Computed values

SnGeSe₂ (P2₁/m), 2D sheet, thickness 1 layer | rev-vdW-DF2 | nearest-neighbor distance averaged over all atoms: 2.625 angstrom | thickness d from the bottommost to the topmost atom: 2.702 angstrom | cell parameter a: 4.095 angstrom | b-axis length: 4.377 angstrom
CrMoCN (P3m1), (112̄0) facet, 8.4 Å thick film | DFT-LDA (remark: doubtful: it includes the strain energy of another functional's geometry) | γ_surf: 2.88 J m-2
rh-indium oxide | DFT-LDA | mean atomic volume: 12.6 Å^3/atom; vs experiment: volume = 12.61 Å³/atom (diffraction)
Pb2HfZrO6 (R3m), neutral Hf-on-Pb antisite (site 1 of 2), 30-atom cell | GGA-PBEsol | mean radial displacement of the defect's first coordination shell (positive outward): -0.082 angstrom | largest displacement magnitude among host-lattice atoms: 0.173 angstrom
YScTa₂O₈ (P2), neutral native O interstitial (Oᵢ), 24-site supercell, all Δμ = 0 relative to the elemental phases | MS2 (remark: doubtful: it includes the strain energy of another functional's geometry) | formation energy E_f: 0.98 eV
LuIn₃ (Pm3̄m), (111) facet, 5.2 Å thick film | revPBE+D3(BJ) (remark: doubtful) | density of states within about 0.2 eV of the Fermi energy: 0.793 states/eV per atom
Pb₂SbAs₃O₁₂ (P312) | r²SCAN | hole effective mass (harmonic mean over directions): 0.634 mₑ
MgCdZnTe3 (P3m1), neutral Te vacancy (next to 4 Mg), 48-atom cell, from the pure elements | r2SCAN+D4 (remark: doubtful: it includes the strain energy of another functional's geometry) | formation energy E_f: 4.09 eV
CsNa2BO3, (100) film, about 9 Å thick | RPBE | theoretical E_g (direct): 1.771 eV
Zr₅Te₄ (I4/m), (110) facet, 15.2 Å thick film | GGA-PBEsol | γ_surf: 0.59 J m-2
2H-silicon carbide (P6₃mc), (101̄0) facet, H-terminated 8.0 Å slab | GGA-PBEsol | slab thickness between the outermost non-H nuclei: 6.185 angstrom | shortest distance between non-H atoms: 1.876 angstrom
tungsten (Im3̄m) | PET-OMat-S (machine-learned potential) | Voigt–Reuss–Hill shear modulus: 141.7 GPa | isotropic Young's modulus in the Voigt–Reuss–Hill (VRH) scheme: 366.2 GPa | elastic tensor component C11: 490.4 GPa | elastic tensor component C12: 194.3 GPa | elastic tensor component C44: 137.7 GPa; vs experiment: shear modulus = 157 GPa (polycrystal, 298 K, typical value, isotropic), Young's modulus = 390 GPa (fibre, tensile), C11 = 502 GPa (single crystal, 298 K), C12 = 198 GPa (bcc, single crystal, 298 K), C44 = 152.7 GPa (single crystal, 293 K, ultrasonic)